DFT (r2SCAN) predicts that BiO$_2$SSb [C2/m] has a volume per atom of 21.0 Å3/atom. DFT (r2SCAN) gives B$_6$Na [P6/mmm] a volume per atom of 11.6 Å3/atom. DFT (r2SCAN) gives PbTi15O32 [P-4m2] a volume per atom of 11.7 Å3/atom. DFT (r2SCAN) predicts that Pd4Pt4Ga [I4/mmm] has a volume per atom of 15.0 Å3/atom. DFT (r2SCAN) predicts that boron subarsenide (AsB$_6$) has a volume per atom of 9.2 Å3/atom. r2SCAN+rVV10 predicts that RbGa3F8 [P4/nmm] has a volume per atom of 14.0 Å3/atom. r2SCAN+rVV10 predicts that As$_2$Er$_2$Rh [P6$_3$/mmc] has a volume per atom of 20.3 Å3/atom. DFT (r2SCAN) predicts that Cs4Cd6S9 [P-1] has a volume per atom of 30.0 Å3/atom. r2SCAN+rVV10 predicts that HfTe$_2$ [Fd$\bar{3}$m] has a volume per atom of 31.1 Å3/atom. r2SCAN+rVV10 predicts that AlITe [Pnma] has a volume per atom of 35.5 Å3/atom. DFT (r2SCAN) predicts that InMg$_2$Pd$_2$ [P4/mbm] has a volume per atom of 17.9 Å3/atom. DFT (r2SCAN) predicts that Ta2WAu [P4/nmm] has a volume per atom of 17.1 Å3/atom. DFT (r2SCAN) predicts that Mo63Rh9Al8 [P4/mmm] has a volume per atom of 15.2 Å3/atom. DFT (r2SCAN) gives PrNi [Cmcm] a volume per atom of 22.3 Å3/atom. Experimentally, PrNi (Cmcm) has a volume of 22.06 Å³/atom (diffraction). r2SCAN+D4 gives Fr$_3$SbTe$_3$ [C2/c] a volume per atom of 49.1 Å3/atom. DFT (r2SCAN) predicts that Fe$_3$N [C222$_1$] has a volume per atom of 10.5 Å3/atom. Experiment gives Fe3N (P6322) a volume of 10.58 Å³/atom (diffraction).